Computed values

According to DFT (PBEsol), RbTlZn2Sb2 (P-3m1) (remark: doubtful: the gap is so narrow that the bands may be inverted) has an electron effective mass m* of 0.04 m₀.
At the hybrid DFT (HSE06) level, the (11-20) surface of TlCdSbBr6 (P312) (t_film = 3.6 Å) shows a calculated smallest valence-to-conduction band gap at the same k-point of 2.855 eV.
At the DFT (PBEsol) level, the (100) surface of Ba2CdBi2 (Cmc21) (t_film = 10.0 Å) shows an EA of 3.19 eV.
At the optB88-vdW level, a neutral vacancy on the germanium sublattice (site 2 of 5) in Ge11Si (P31m) (Ge-rich limit, 72-atom supercell) (remark: doubtful: it includes the strain energy of another functional's geometry) shows a formation energy of 1.45 eV.
According to DFT (r2SCAN), the (10-10) surface of Zr6PdSe2 (P-62m) (t_film = 12.9 Å) has a WF of 3.61 eV.
According to SevenNet-l3i5 (machine-learned potential), Sr2ZnReO6 (I4/m) has a cell volume per atom of 12.9 Å^3/atom. Experimentally, it has a volume of 12.46 Å³/atom (diffraction).
According to DFT (r2SCAN), a neutral Cr-on-Hf antisite in HfZrCr4 (F-43m) (24-atom cell) has a near-Fermi-level density of states (DOS, window half-width ≈ 0.4 eV) of 0.730 states/eV per atom, an electron spin polarization in an energy window around EF of -10.11 %, a net spin magnetisation per cell of 0.199 Bohr magnetons and a maximum local spin moment of 3.001 Bohr magnetons.
According to DFT (r2SCAN), the (100) surface of Ba2SrGe6 (Immm) (t_film = 7.0 Å) has a WF of 3.23 eV.
According to r2SCAN-L, zirconium replacing titanium in TiRuAl5 (P4/mmm) (sublattice concentration 1/4) has a near-Fermi-level density of states (DOS, window half-width ≈ 0.4 eV) of 0.404 states/eV per atom.
At the DFT (r2SCAN) level, hafnium replacing niobium in Ta5NbC6 (P-3m1) (sublattice concentration 1/4) shows an energy of substitution of -1.01 eV.
At the AM05 level, Mo substituting for Si in Zn2SiO4 (I-42d) (1 in 6) shows a net spin magnetisation per cell of 1.917 Bohr magnetons and a maximum local spin moment of 1.349 Bohr magnetons.
According to rMGGAC, MgLa2Al (Fm-3m) has a near-Fermi-level density of states (DOS, window half-width ≈ 0.2 eV) of 0.629 states/eV per atom and a Fermi velocity averaged over the Fermi surface of 2.758 10⁵ m/s.
At the DFT (PBEsol) level, Ir4SbAs3S4 (R3) shows an electron effective mass m* of 0.54 m₀.
At the DFT (r2SCAN) level, a neutral vacancy on the sulfur sublattice (next to 3 Cd and 1 Zn) in Cd2HgZnS4 (P1) (32-atom supercell, elemental reference states) shows a formation energy of 2.71 eV.
According to rVV10, CdAt2 (C2/m) has a bulk modulus B0 of 20 GPa.
According to hybrid DFT (HSE06), phosphorus replacing selenium (next to 1 Cu) in CsLa2CuSe4 (Cmcm) (sublattice concentration 1/16) has an energy of substitution of 2.91 eV.
According to WC, a neutral vacancy on the tellurium sublattice in SnSTe (Imma) (simulation box of 36 atoms) has a near-Fermi-level density of states (DOS, window half-width ≈ 0.4 eV) of 0.264 states/eV per atom.
According to r2SCAN+SOC, a neutral vacancy on the indium sublattice in MgSc2Au4In (R-3m) (simulation box of 32 atoms) has a near-Fermi-level density of states (DOS, window half-width ≈ 0.4 eV) of 0.460 states/eV per atom.
At the PET-OMAD-S (machine-learned potential) level, a neutral Ca-on-Sn antisite in Ca4SnP (P4/mmm) (24-atom cell, from the pure elements) shows a formation energy of 4.95 eV.
At the PBEsol+DMFT level, a (001)-cut slab of CoSe2 (cobalt diselenide) (ca. 10 Å thick) shows a largest lasting magnetic moment of any d shell in the paramagnetic regime of 0.288 Bohr magnetons, a maximum instantaneous local moment of a d shell of 1.474 Bohr magnetons and a QP mass enhancement of 1.308.
At the DFT (r2SCAN) level, vanadium replacing niobium (6-fold site) in hexagonal perovskite Ba5Nb4O15 (sublattice concentration 1/4) shows a lattice parameter along the a axis of 5.778 Å, a c-axis length of 11.77 Å, an average bond length at the dopant site (6 nearest neighbors) of 1.958 Å and an atomic volume change ΔΩ/Ω0 of -1.243 %.
At the hybrid DFT (HSE06) level, a two-dimensional crystal of H2CoO2 (P-3m1) (number of layers: 2) shows a maximum local spin moment of 2.724 Bohr magnetons.
According to r2SCAN+D3(BJ), a two-dimensional crystal of VSn4Se10 (C2/m) (number of layers: 2) (remark: doubtful: the cells may differ in a second way, such as a distortion that only some of them made, so their differences needn't come from the stated change) has a cleavage energy Ecl of 0.31 J/m^2.
At the HISS level, a (010) film of MnFe3Co (about 8 Å thick (on the ordered crystal's own axes), with Pd for the outermost Mn) shows a calculated bandgap of 0.00 eV.